Computed values

Crystal	Symmetry	System	Theory	Remark	Result	lab value
La3FeAu	C2/m	-	r2SCAN+rVV10	-	magnetization M 0.46 μB/atom	-
chalcopyrite CdGeP$_2$	-	Si replacing P, 25% Si doping	LDA	-	computed max. energy gap near E$_F$ 0.229 eV; computed occupied-unoccupied gap 0.000 eV	undoped CdGeP2 (I-42d): band gap 1.72 eV
tau-MnAl	P4/mmm	-	AM05	-	DOS near E$_F$ (about ±0.4 eV) 0.631 states/eV per atom; spin polarisation of the electronic states near the Fermi level -37.99 %; maximum atom-resolved spin moment 2.386 μ_B	MnAl (τ, P4/mmm): ordered moment 1.94 μB (for Mn)
LaBiO2Te	I4mm	Ge substituting for Bi, 1 in 5	r2SCAN+rVV10	doubtful: the moment doesn't fit the electron count, so bands are partly filled on this k-mesh	net spin magnetisation per cell 0.770 μ_B; maximum atom-resolved spin moment 0.146 μ_B	-
Ga$_5$AlSn	P4/mmm	In replacing Sn, 1 out of 4	LDA	doubtful: it includes the strain energy of another functional's geometry	substitution energy E$_{sub}$ -0.10 eV	-
V$_4$AuSiC$_2$	P-6m2	-	SevenNet-l3i5 (machine-learned potential)	-	Hill shear modulus 63.48 GPa; E$_{Hill}$ 171.8 GPa; single-crystal elastic constant C11 267.0 GPa; single-crystal elastic constant C12 139.7 GPa; single-crystal elastic constant C13 158.1 GPa; single-crystal elastic constant C33 321.1 GPa	-
BaNiRuGe$_2$	I-4m2	-	optPBE-vdW	-	DOS near E$_F$ (about ±0.4 eV) 0.392 states/eV per atom	-
Si$_2$CGe	Pmc2$_1$	-	MS2	-	DOS near E$_F$ (about ±0.4 eV) 0.075 states/eV per atom	-
InAlPSb	Cm	-	r²SCAN	-	average electron effective mass 0.25 m₀	-
AgCu$_5$	Cmmm	(010) facet, 10.9 Å slab	r2SCAN+SOC	doubtful	DOS near E$_F$ (about ±0.2 eV) 0.265 states/eV per atom	-
HfCu$_8$In$_3$	P3m1	neutral Cu vacancy (site 1 of 4), 36-atom supercell	r²SCAN	-	average outward relaxation of the first-neighbor shell around the defect -0.073 Å; largest displacement of a host atom 0.086 Å	-
LaSbO4	I41/a	-	MACE-MPA-0 (machine-learned potential)	-	single-crystal elastic constant C44 33.19 GPa; polycrystalline Poisson's ratio ν (Hill average) 0.396; polycrystalline longitudinal elastic wave velocity v$_l$ 4.965 km s⁻¹; transverse elastic wave velocity in the polycrystal 2.059 km s⁻¹; Debye temperature from elastic constants 283.2 K	-
InP	P4$_2$/mnm	(100) facet, 14.3 Å slab	Vashishta (force field)	-	surface energy 0.32 J m-2	InP (F-43m): surface energy 0.86 J/m² ((110) face, fracture surface energy)
MnFe$_4$Ni	Amm2	(010) facet, 4.2 Å slab	HSE06	-	computed E$_{gap}$ 0.00 eV	-
V5W11	P4/mmm	neutral V vacancy (site 1 of 3), 32-atom cell	r²SCAN	-	average outward relaxation of the first-neighbor shell around the defect -0.038 Å; largest displacement of a host atom 0.039 Å	-
Sr$_3$InO	P6$_3$/mmc	(11-20) facet, 10.9 Å slab	mBEEF	-	work function φ 3.21 eV	-